Simulation summary

1. YZnGe (space group P6₃/mmc): DFT (r2SCAN) B_0 85 GPa
2. Cu7Ag (space group Fm-3m): DFT (r2SCAN) B_0 152 GPa
3. Au₅InSb (space group P4/mmm): DFT (r2SCAN) B_0 107 GPa
4. HfTe₄Cl₆ (space group P1̄): r²SCAN+rVV10 B_0 18 GPa
5. ScRuPdAl (space group F4̄3m): DFT (r2SCAN) B_0 167 GPa
6. La₅YN₆ (space group C2/m): DFT (r2SCAN) B_0 135 GPa
7. Mg₈RhZn₂ (space group C2/m): DFT (r2SCAN) B_0 51 GPa
8. Ti₃AlN (space group Cmcm): DFT (r2SCAN) B_0 156 GPa
9. ScMgSn (space group I4/mmm): DFT (r2SCAN) B_0 65 GPa
10. Hf₃Fe₂Si₃ (space group Cmcm): DFT (r2SCAN) B_0 159 GPa
11. CdGaSbTe (space group R3m): r²SCAN+rVV10 B_0 48 GPa
12. inverse spinel Zn2SnO4 (space group Imma): DFT (r2SCAN) B_0 163 GPa [experimental value: Zn2SnO4 (inverse cubic spinel, Fd-3m): bulk modulus 150 GPa (300 K, high-pressure synchrotron powder XRD)]